HSE06 run on Ba5Pt2O9 (P321) finished: E_form = -2.00 eV atom⁻¹
r²SCAN run on rhombohedral Sc2CuS (R-3m, rhombohedral) finished: E_form = -1.06 eV atom⁻¹
r²SCAN run on monoclinic K2NHS2O6 (C2/c, monoclinic) finished: mean atomic volume = 13.9 Å^3/atom; vs lab value: volume 13.85 Å³/atom (diffraction)
HSE06 run on ScAlCO (R-3m) finished: calculated bandgap = 1.19 eV
HSE06 run on tetragonal SrAgTeF (P4/nmm, tetragonal) finished: calculated bandgap = 2.22 eV
PET-MAD corrected by r²SCAN, by classical dynamics run on trigonal Sr2H3I (P-3m1, trigonal), element: H, temperature: 600, vacancies: 2 finished: base-10 logarithm of the hydrogen tracer diffusivity D* (or its upper bound) at 600 K and 2% vacancies on the H sublattice, by MD using a DFT-corrected machine-learning potential = -5.65 cm²/s, log₁₀ σ_H (ionic, 600 K, 2% of H sites vacant, MD with DFT-corrected potential, value or upper limit) = -0.45 S/cm, activation energy of hydrogen self-diffusion with 2% vacancies on the hydrogen sublattice from molecular dynamics with a DFT-corrected interatomic potential = 0.17 eV
r²SCAN+rVV10 run on rhombohedral RbSrCl3(0001) surface (R-3, rhombohedral) finished: E_surf = 0.21 J m⁻²
PBEsol run on cubic Y6Ga2N (Fm-3m, cubic) finished: E_form = -0.68 eV atom⁻¹
r²SCAN run on orthorhombic Sc3Cu4Ge4 (Immm, orthorhombic) finished: mean atomic volume = 15.7 Å^3/atom
HSE06 run on rhombohedral AlGeTe (R-3m, rhombohedral) finished: absolute value of the HSE06 bandgap shift at 1% in-plane tension = 286 meV
r²SCAN run on Na2ZnO2 (P21/c) finished: calculated bandgap = 2.05 eV
r²SCAN run on hexagonal La3CuSnSe7(10-11) surface (P63, hexagonal) finished: E_surf = 0.58 J m⁻²
r²SCAN run on tetragonal Zn4MnTe4Se(310) surface (I-4, tetragonal) finished: E_surf = 0.44 J m⁻²
r²SCAN run on ErCoB (P4/nmm) (remark: 4f moments left out) finished: magnetization M = 0.00 μB/atom
r²SCAN run on cubic CdSeO4 (F-43m, cubic) finished: E_form = -0.80 eV atom⁻¹; vs lab value: CdSeO4 (phase not stated): formation enthalpy -633 kJ/mol, or -1.093 eV/atom (single crystal, 298 K)
HSE06 run on alpha-ZnP2 (P43212) finished: calculated minimum direct energy gap = 2.28 eV; vs lab value: smallest direct gap 2.46 eV (optical spectra)